Computed values

We ran LDA on InO7ScSi2 in #5 and found that its relative permittivity ε_r (electronic contribution, averaged over directions) is 3.530.
When BaSrZrTiO6 in F-43m is calculated with GGA-PBEsol, the relative permittivity ε_r (electronic contribution, averaged over directions) is 5.508, the isotropically averaged refractive index n(λ → ∞) is 2.347 and the refractive index difference n_e − n_o is 0.000.
We ran r2SCAN+D3(BJ)-ATM on O4SiZr in #3 and found that its relative permittivity ε_r (electronic contribution, averaged over directions) is 2.745 and its isotropically averaged refractive index n(λ → ∞) is 1.657. When O4SiZr (zircon, I41/amd) is measured, the electronic permittivity is 3.84 (above 10^12 Hz) and the refractive index is 1.92 (at 589 nm, 293 K).
When ordered Ga0.5Al0.5N in #31 is calculated with GGA-PBE, the relative permittivity ε_r (electronic contribution, averaged over directions) is 5.163 and the isotropically averaged refractive index n(λ → ∞) is 2.272. Experiment gives Ga0.5Al0.5N (alloy, P63mc) an electronic permittivity of 4.4 (film, in the basal plane, infrared ellipsometry).
When Zr2SnGeO8 in Immm is calculated with LDA, the relative permittivity ε_r (electronic contribution, averaged over directions) is 4.769 and the isotropically averaged refractive index n(λ → ∞) is 2.184.
We ran GGA-PBEsol on Al2Ga4P3As3 in P1 and found that its relative permittivity ε_r (electronic contribution, averaged over directions) is 10.81 and its isotropically averaged refractive index n(λ → ∞) is 3.288.
When Al3N8Sc3Y2 in #25 is calculated with GGA-PBE (remark: doubtful), the relative permittivity ε_r (electronic contribution, averaged over directions) is 9.043 and the isotropically averaged refractive index n(λ → ∞) is 3.007.
We ran GGA-PBE on Al4CdO8Zn in #216 and found that its relative permittivity ε_r (electronic contribution, averaged over directions) is 3.598, its isotropically averaged refractive index n(λ → ∞) is 1.897 and its refractive index difference n_e − n_o is 0.000.
We ran GGA-PBEsol on AlBGaInP4 in #8 (remark: doubtful) and found that its relative permittivity ε_r (electronic contribution, averaged over directions) is 10.95 and its isotropically averaged refractive index n(λ → ∞) is 3.309.
When ordered KBr0.5Cl0.5 in #123 is calculated with GGA-PBEsol, the relative permittivity ε_r (electronic contribution, averaged over directions) is 2.835, the isotropically averaged refractive index n(λ → ∞) is 1.684 and the refractive index difference n_e − n_o is 0.005.
We ran GGA-PBEsol on ordered AlP0.25As0.75 in #121 and found that its relative permittivity ε_r (electronic contribution, averaged over directions) is 9.221 and its isotropically averaged refractive index n(λ → ∞) is 3.037.
We ran GGA-PBE on Si3Ge3N8 in Pm and found that its relative permittivity ε_r (electronic contribution, averaged over directions) is 4.714 and its isotropically averaged refractive index n(λ → ∞) is 2.171.
When AlGa3P3As in Cm is calculated with r²SCAN, the relative permittivity ε_r (electronic contribution, averaged over directions) is 9.214 and the isotropically averaged refractive index n(λ → ∞) is 3.035.
When ordered ZnTe0.25S0.75 in #215 is calculated with r²SCAN, the relative permittivity ε_r (electronic contribution, averaged over directions) is 6.083.
We ran GGA-PBE on Cd2IP3 in #15 (remark: doubtful: differences from other cells or methods may come from unequal k-meshes, smearings or other settings) and found that its relative permittivity ε_r (electronic contribution, averaged over directions) is 10.60.
When BaHf2O6Sr in #44 is calculated with GGA-PBEsol, the relative permittivity ε_r (electronic contribution, averaged over directions) is 4.586 and the isotropically averaged refractive index n(λ → ∞) is 2.142.
We ran GGA-PBEsol on Ge2O8SiSn in #47 and found that its relative permittivity ε_r (electronic contribution, averaged over directions) is 4.281.
When Al3AsSb2 in Imm2 is calculated with LDA (remark: doubtful), the relative permittivity ε_r (electronic contribution, averaged over directions) is 11.33.
When Sr2HfTiO6 in P4/mbm is calculated with GGA-PBEsol, the relative permittivity ε_r (electronic contribution, averaged over directions) is 5.326.
When MoAsF in R3m is calculated with PBE+D3(BJ) (remark: doubtful), the relative permittivity ε_r (electronic contribution, averaged over directions) is 14.78 and the isotropically averaged refractive index n(λ → ∞) is 3.844.
When LaScBr4Cl2 in Pm is calculated with r2SCAN+D3(BJ), the relative permittivity ε_r (electronic contribution, averaged over directions) is 3.933 and the isotropically averaged refractive index n(λ → ∞) is 1.983.
We ran GGA-PBEsol on H4Na2Pt in #139 and found that its relative permittivity ε_r (electronic contribution, averaged over directions) is 3.571, its isotropically averaged refractive index n(λ → ∞) is 1.890 and its refractive index difference n_e − n_o is -0.043.
When AlBiGaO6Sc in #146 is calculated with GGA-PBEsol, the relative permittivity ε_r (electronic contribution, averaged over directions) is 5.426, the isotropically averaged refractive index n(λ → ∞) is 2.329 and the refractive index difference n_e − n_o is -0.038.
We ran GGA-PBE on ordered Mg0.75Zn0.25Te in #215 and found that its relative permittivity ε_r (electronic contribution, averaged over directions) is 6.225, its isotropically averaged refractive index n(λ → ∞) is 2.495 and its refractive index difference n_e − n_o is 0.000.
We ran GGA-PBE on GeO4Ti in #109 and found that its relative permittivity ε_r (electronic contribution, averaged over directions) is 6.287 and its isotropically averaged refractive index n(λ → ∞) is 2.507.
When zinc-blende GaP in F-43m is calculated with GGA-PBEsol, the relative permittivity ε_r (electronic contribution, averaged over directions) is 10.61, the isotropically averaged refractive index n(λ → ∞) is 3.258 and the refractive index difference n_e − n_o is 0.000. When GaP (F-43m) is measured, the electronic permittivity is 9.11 (cubic) and the refractive index is 3.37 (sphalerite).
When Cl6CsRbSr2 in #38 is calculated with GGA-PBE, the relative permittivity ε_r (electronic contribution, averaged over directions) is 2.559 and the isotropically averaged refractive index n(λ → ∞) is 1.600.
When Sc3InGaN5 in Cm is calculated with r²SCAN, the relative permittivity ε_r (electronic contribution, averaged over directions) is 8.678.
We ran r²SCAN on AgAl2F8Tl in #139 and found that its relative permittivity ε_r (electronic contribution, averaged over directions) is 2.570 and its isotropically averaged refractive index n(λ → ∞) is 1.603.
When NaYSeS in Cm is calculated with r²SCAN, the relative permittivity ε_r (electronic contribution, averaged over directions) is 5.050 and the isotropically averaged refractive index n(λ → ∞) is 2.247.
When Al3As2Ga2InP4 in #8 is calculated with GGA-PBEsol (remark: doubtful), the relative permittivity ε_r (electronic contribution, averaged over directions) is 9.959.
We ran GGA-PBE on O2Ti in #154 and found that its relative permittivity ε_r (electronic contribution, averaged over directions) is 3.658, its isotropically averaged refractive index n(λ → ∞) is 1.913 and its refractive index difference n_e − n_o is 0.036. When O2Ti (phase not stated) is measured, the refractive index is 2.7. When O2Ti (rutile, P42/mnm) is measured, the electronic permittivity is 7.37 (weighted mean over directions) and the size of the birefringence is 0.285.